First-principles data

Within DFT-r2SCAN, Cd2Mg3S2Te3 (R3m) (remark: without LO-TO splitting) is found to have a highest-frequency Γ mode without LO–TO splitting of 310 cm-1.
AuSn2Sb (R3m) was studied in DFT-r2SCAN, where its DOS near E$_{F}$ (about ±0.2 eV) equals 0.477 states/eV per atom, its average Fermi velocity equals 8.787 10⁵ m/s, its ħω_p (directional average) equals 6.956 eV, its Drude plasma frequency for light polarized in the basal plane equals 5.849 eV, its unscreened plasma frequency along c equals 8.761 eV and its product of resistivity and electron mean free path, averaged over directions equals 10.98 10⁻¹⁶ Ω m².
HgInSbSe (R3m, rhombohedral) was studied in PET-OMAD-S (machine-learned potential), where its VRH shear modulus G equals 16.96 GPa, its E$_{VRH}$ equals 45.12 GPa, its elastic tensor component C$_{11}$ equals 69.68 GPa, its elastic tensor component C$_{12}$ equals 30.34 GPa, its elastic tensor component C$_{13}$ equals 29.18 GPa and its elastic tensor component C$_{33}$ equals 82.15 GPa.
Within DFT-HSE06, MnTi$_{3}$ (Immm, orthorhombic) (under 6 GPa) is found to have a mean atomic volume of 15 Å^3/atom.
Within DFT-HSE06, AlB$_{3}$N$_{3}$P (R3m, rhombohedral) is found to have a DOS near E$_{F}$ (about ±0.2 eV) of 0.033 states/eV per atom.
Within PET-OMat-S (machine-learned potential), CoMnTe (F$\bar{4}$3m, cubic) (remark: without LO-TO splitting) is found to have a highest-frequency Γ mode without LO–TO splitting of 228 cm-1.
Within DFT-PBEsol, B$_{8}$Cr$_{3}$V (P6/mmm, hexagonal) is found to have a formation energy of -0.5 eV per atom.
Within DFT-r2SCAN, cubic perovskite O$_{3}$SrW is found to have a formation energy of -2.6 eV per atom.
Experiment gives ZnSe (F-43m) a volume of 22.76 Å³/atom (diffraction). Within DFT-r2SCAN, zinc-blende ZnSe is found to have a mean atomic volume of 23 Å^3/atom.
Within DFT-r2SCAN, AgWZn$_{2}$ (P4/mmm, tetragonal) (remark: doubtful) is found to have an average Fermi velocity of 7.835 10⁵ m/s.
Within DFT-PBEsol, Ga$_{2}$InN$_{6}$Sc$_{3}$ (Pmmm, orthorhombic) is found to have a lowest zone-centre optic mode frequency (negative when imaginary) of -115.3 cm-1.
Rb2HgTe (Fm-3m) was studied in DFT-PBEsol, where its formation energy equals -0.7 eV per atom.